First-principles data

ZnWO4 (space group P2/c), -2% biaxial strain in the (010) plane | PET-MAD-S 1.6+D3(BJ) (machine-learned potential) | volume: 10.6 Å³ per atom; vs lab value: unstrained ZnWO4 (P2/c): volume = 11.07 Å³/atom (293 K, diffraction)
intermetallic Ca2Pd3AgIn4 (space group P-4m2) | PBEsol | volume: 22.0 Å³ per atom
MgIn2Se4 (magnesium indium selenide) (space group P-42m) | r²SCAN | volume: 28.6 Å³ per atom
KBi2NbO6 (potassium bismuth niobium oxide) (space group C2/m) | PBEsol | volume: 15.3 Å³ per atom
intermetallic MnPt6In (space group P4/mmm) | r²SCAN | volume: 15.6 Å³ per atom
Cd4HgS5 (cadmium mercury sulfide) (space group R-3m) | PBEsol | volume: 19.9 Å³ per atom
Sn4Se5S (space group C2/m) | MACE-MPA-0 (machine-learned potential) | volume: 28.4 Å³ per atom
intermetallic TaPd7 (space group C2/m) | SevenNet-l3i5 (machine-learned potential) | volume: 15.7 Å³ per atom
Mn2Ni3AlS8 (space group R-3m) | PBEsol | volume: 15.5 Å³ per atom
Sc2GeS (space group P3m1) | OFR2 | volume: 19.1 Å³ per atom
GdCuO3 (gadolinium copper oxide) (space group R-3c) | PBEsol+U | volume: 10.7 Å³ per atom
MgSn2O3 (space group C2/m), -2% biaxial strain in the (001) plane | rev-vdW-DF2 | volume: 16.7 Å³ per atom
ZrW3O8 (zirconium tungsten oxide) (space group Cm) | MACE-MPA-0 (machine-learned potential) (remark: doubtful: it relaxed to a cell whose proportions differ from the given one's by over 8%) | volume: 14.8 Å³ per atom
ZnCu2Ca2O2S2 (space group I4/mmm), +1.5% biaxial strain in the (100) plane | SevenNet-l3i5+D3(BJ) (machine-learned potential) | volume: 14.4 Å³ per atom
Sn3VS5Se3 (space group Cm) | r²SCAN | volume: 24.1 Å³ per atom
Li3PO4 (space group I-42m) | SevenNet-0 (machine-learned potential) | volume: 10.1 Å³ per atom; vs lab value: Li3PO4 (Pnma): volume = 9.83 Å³/atom (diffraction)